## hafnium tin oxide (Hf$_{6}$SnO$_{13}$) [P-1]
r2SCAN meta-GGA results
volume per atom: 12 Å³/atom

## calcium titanium oxide (CaTi$_{2}$O$_{5}$) [Pbam]
HSE06 hybrid DFT results
calculated band-gap energy: 4.3 eV

## 2H-NbTe$_{2}$, non-spin-polarized
r²SCAN+rVV10 results
volume per atom: 27 Å³/atom
measured: NbTe2 (C2/m): volume 26.20 Å³/atom (diffraction)

## TeO2 [C2/c]
r²SCAN+rVV10 results
remark: with most of the surface rearranged
mean specific surface energy of the Wulff polyhedron: 0.43 J/m²
relative area of the most exposed facet family in the Wulff construction: 26 %
flatness of the equilibrium crystal habit: 1.07
elongation of the Wulff shape: 1.27
sphericity Ψ of the equilibrium particle shape: 0.92
5 nm particle formation energy: -1.029 eV/atom

## zirconium molybdenum cobalt silicide (ZrMoCo$_{2}$Si$_{2}$) [Pmn2$_{1}$]
r²SCAN+rVV10 results
ΔE$_{f}$: -0.6 eV/atom

## Be3(PO4)2 [Fdd2], (010) surface
r2SCAN meta-GGA results
surface energy γ: 0.5 J/m²

## orthorhombic TiLi₃NaTeSe₃ [P2₁2₁2₁]
the study of doping limits (r²SCAN+rVV10, against HSE06's band edges) results
upper limit of the Fermi level under n-type doping, measured down from the CBM: 0.66 eV
p-type pinning energy relative to the VBM: 1.01 eV
minimum of the electron and hole doping limits: 0.66 eV

## KMnS2 [I-42d]
r2SCAN meta-GGA results
max. atomic moment: 3.39 Bohr magnetons
saturation magnetisation μ_0M_s: 0.00 T
ferromagnetic stabilization energy relative to the lowest competing magnetic order: -22 meV per magnetic atom

## Al$_{4}$CuLiNaSi$_{2}$ [I4mm]
r2SCAN meta-GGA results
net spin moment: 0.0 μB/atom

## In$_{23}$AgSb$_{8}$S$_{48}$ [Pm]
HSEsol results
volume per atom: 23 Å³/atom

## La3GaO [Pm-3m]
r2SCAN meta-GGA results
ΔE$_{f}$: -1.5 eV/atom

## Ca2AuAs [P21/m]
HSE06 hybrid DFT results
calculated band-gap energy: 0.8 eV

## Al$_{4}$Mn$_{3}$La$_{12}$BaS$_{28}$ [P3]
r2SCAN meta-GGA results
ΔE$_{f}$: -2.1 eV/atom

## platinum indium silicide (Pt$_{5}$InSi) [P4/mmm]
r2SCAN meta-GGA results
ΔE$_{f}$: -0.6 eV/atom

## In$_{8}$As$_{6}$Te$_{3}$ [P31m]
r²SCAN+rVV10 results
ΔE$_{f}$: -0.3 eV/atom

## FeAl2Si [P63/mmc]
HSE06 hybrid DFT results
calculated band-gap energy: 0.0 eV

## Sn$_{2}$GeO$_{6}$ [P4$_{2}$/mnm]
HSE06 hybrid DFT results
calculated minimum direct band gap: 2.91 eV
calculated band-gap energy (incl. SOC): 2.91 eV

## Re$_{3}$Mo$_{2}$O$_{2}$N$_{8}$H$_{5}$ [Cm]
r²SCAN+rVV10 results
mass density: 8.20 g cm⁻³
ΔE vs. competing phases: 22 meV atom⁻¹
cohesive energy: 5.17 eV/atom

## V$_{2}$Gd$_{2}$O$_{2}$Se$_{3}$ [R-3m]
r2SCAN meta-GGA results
ΔE$_{f}$: -2.3 eV/atom

## lead rhodium oxide (PbRh$_{3}$O$_{6}$) [Cmcm], (001) face
r2SCAN meta-GGA results
electron work function: 3.9 eV

## Cs15Ca16CrI16Br32 [Cm]
r²SCAN0 results
calculated band-gap energy: 3.7 eV

## copper scandium oxide (Cu$_{3}$ScO$_{6}$) [Ia-3]
r²SCAN+U results
bulk modulus K: 52 GPa

## ScGeBi [Cmcm]
r2SCAN meta-GGA results
modulus of rigidity (G): 18 GPa
Young modulus: 50 GPa

## Na$_{4}$TeO$_{5}$ [P-1]
HSE06 hybrid DFT results
calculated minimum direct band gap: 4.24 eV
calculated band-gap energy (incl. SOC): 4.09 eV